At the HSE06 level, Ta4W3 [I4/mmm] (remark: without LO-TO splitting) shows an ω_max(Γ) of 192 cm^-1.
At the r2SCAN level, the Mn-Sn-Ni compound Mn2SnNi9 [P-3m1] (remark: without LO-TO splitting) shows an ω_max(Γ) of 300 cm^-1.
At the PBEsol level, the titanium palladium nickel germanide TiPdNi2Ge2 [P4mm] (remark: without LO-TO splitting) shows an ω_max(Γ) of 294 cm^-1.
At the r2SCAN level, ordered ZnSnS1.5Se0.5 [R3m] (remark: doubtful: it relaxed to a cell whose proportions differ from the given one's by over 8%; without LO-TO splitting) shows an ω_max(Γ) of 365 cm^-1.
At the r2SCAN level, the sodium oxide NaO3 [Imm2] (remark: without LO-TO splitting) shows an ω_max(Γ) of 1095 cm^-1.
According to PBEsol, Al2 N1 P1 [Pmn21] (-1% biaxial strain in the (001) plane) (remark: without LO-TO splitting) has an ω_max(Γ) of 636 cm^-1.
According to r2SCAN, InAl2P2Bi [Cm] (remark: without LO-TO splitting) has an ω_max(Γ) of 433 cm^-1.
According to HSE06, PdNi2Al [P4/mmm] (remark: without LO-TO splitting) has an ω_max(Γ) of 291 cm^-1.
According to r2SCAN, hexagonal diamond Si [P63/mmc] (+3% biaxial strain in the (10-10) plane) (remark: without LO-TO splitting) has an ω_max(Γ) of 500 cm^-1. When unstrained Si (4-layer polytype, P63/mmc) is measured, the highest zone-centre phonon is 516 cm⁻¹ (powder, Raman at room temperature).
According to r2SCAN, ordered InP0.6As0.2Sb0.2 [Cm] (remark: without LO-TO splitting) has an ω_max(Γ) of 324 cm^-1.
According to HSE06, the tungsten sulfide WS [I41md] (remark: without LO-TO splitting) has an ω_max(Γ) of 420 cm^-1.
At the PBEsol level, chalcopyrite CuInS2 [I-42d] (-3% biaxial strain in the (001) plane) (remark: without LO-TO splitting) shows an ω_max(Γ) of 332 cm^-1. Measurements on unstrained CuInS2 (I-42d) find a highest zone-centre phonon of 328 cm⁻¹ (infrared spectroscopy).
At the EAM (force field) level, Heusler TiCu2Al (+0.8% biaxial strain in the (001) plane) (remark: without LO-TO splitting) shows an ω_max(Γ) of 250 cm^-1.
At the HSE06 level, O4 Sb1 Sc1 [C2/m] (remark: without LO-TO splitting) shows an ω_max(Γ) of 876 cm^-1.
According to r2SCAN, ordered Cd0.25Hg0.5Zn0.25S [Cm] (remark: without LO-TO splitting) has an ω_max(Γ) of 312 cm^-1.
At the HSEsol level, L12 Mn3Ge [Pm-3m] (-1% biaxial strain in the (001) plane) (remark: doubtful; without LO-TO splitting) shows an ω_max(Γ) of 235 cm^-1.
According to HSE06, ordered Ga0.4Al0.6As [Cm] (-1.6% uniaxial strain along [100]) (remark: without LO-TO splitting) has an ω_max(Γ) of 379 cm^-1.
At the PBEsol level, the Ag-Zr-Zn compound Ag2Zr2Zn [I4/mmm] (remark: without LO-TO splitting) shows an ω_max(Γ) of 199 cm^-1.
At the PBEsol level, the hafnium zirconium titanium nitride Hf2ZrTi3N6 [C2/m] (+1.6% uniaxial strain along [100], other dimensions held) (remark: without LO-TO splitting) shows an ω_max(Γ) of 552 cm^-1.
At the PET-OMAD-S (machine-learned potential) level, ZrTiHf2O8 [Immm] (remark: without LO-TO splitting) shows an ω_max(Γ) of 777 cm^-1.
At the HSE06 level, B2 Ca1 O6 Y1 [R-3] (remark: without LO-TO splitting) shows an ω_max(Γ) of 1259 cm^-1.
According to PBEsol, RhPdO2 [R-3m] (-3% uniaxial strain along [11-20]) (remark: without LO-TO splitting) has an ω_max(Γ) of 671 cm^-1. In experiments on unstrained RhPdO2 (delafossite, R-3m), the highest zone-centre phonon is 664 cm⁻¹ (A1g, highest of Raman-active modes only, Raman scattering).
According to SevenNet-l3i5 (machine-learned potential), the Ti-Nb-Mo-Cu compound TiNbMoCu [F-43m] (remark: without LO-TO splitting) has an ω_max(Γ) of 156 cm^-1.
At the PET-OMat-S (machine-learned potential) level, YScAsTe [R3m] (remark: without LO-TO splitting) shows an ω_max(Γ) of 231 cm^-1.